cubic PdRu<sub>7</sub> (space group Im-3m, No. 229), using the Fe<sub>7</sub>Pd cell parameters / r2SCAN / mean NN distance: 2.518 Å / mean Ru-site bond distance (CN = 8): 2.518 Å
hexagonal SrBa<sub>2</sub>Cl<sub>6</sub> (space group P-62m, No. 189), under +3% shear between [1-100] and [0001] / B3LYP / computed E<sub>gap</sub>: 6.1 eV
rhombohedral Zn<sub>3</sub>Hg<sub>2</sub>Se<sub>4</sub>Te (space group R3m, No. 160) / PET-MAD-S 1.6 (machine-learned potential) (remark: without LO-TO splitting) / highest optical phonon frequency at Γ: 228 cm^-1
hexagonal CoTi<sub>3</sub>Zr<sub>3</sub>Se<sub>2</sub> (space group P-62m, No. 189) / SevenNet-0 (machine-learned potential) / formation energy from the elements: -0.7 eV per atom
trigonal Nb<sub>2</sub>SrBa<sub>3</sub>O<sub>9</sub> (space group P-3m1, No. 164), [11-20] axis strained uniaxially by +1% / PBEsol / computed E<sub>gap</sub>: 3.0 eV
BaCaW2O8 (space group I-4) / r2SCAN / highest Gamma-point phonon wavenumber of the calculated cell: 938.5 cm^-1 / CaWO<sub>4</sub>–BaWO<sub>4</sub> mixing energy (I41/a endmembers as reference): 36.88 meV per atom
monoclinic MoTeS<sub>4</sub> (space group P2/m, No. 10) / vdW-DF-cx (remark: doubtful: it includes the strain energy of another functional's geometry) / TeS<sub>2</sub>–MoS<sub>2</sub> mixing energy (R-3m endmembers as reference): 136.0 meV per atom
monoclinic ZrY<sub>2</sub>N<sub>3</sub> (space group C2/m, No. 12) / r2SCAN+SOC / density of states within about 0.4 eV of the Fermi energy: 0.191 states/eV per atom
tetragonal CuAg<sub>4</sub>Si (space group P4/mmm, No. 123) / r2SCAN+SOC / density of states within about 0.2 eV of the Fermi energy: 0.348 states/eV per atom
CdZnSSe (space group R3m), -1.5% uniaxial strain along [0001] / PBE0 / computed minimum direct energy gap: 2.385 eV [measured: Cd0.5Zn0.5S0.5Se0.5 (wurtzite, P63mc): band gap = 2.43 eV (film, 300 K, optical transmission)]
TaRh (space group P4/nmm) / PBEsol / density of states within about 0.2 eV of the Fermi energy: 0.871 states/eV per atom / Fermi velocity averaged over the Fermi surface: 3.866 10⁵ m/s
rhombohedral Zn<sub>3</sub>Hg<sub>2</sub>SSe<sub>4</sub> (space group R3m, No. 160), +2.4% equibiaxial strain in (11-20) / r2SCAN / lattice strain Δd/d<sub>0</sub> of the (11-20) planes: -1.994 %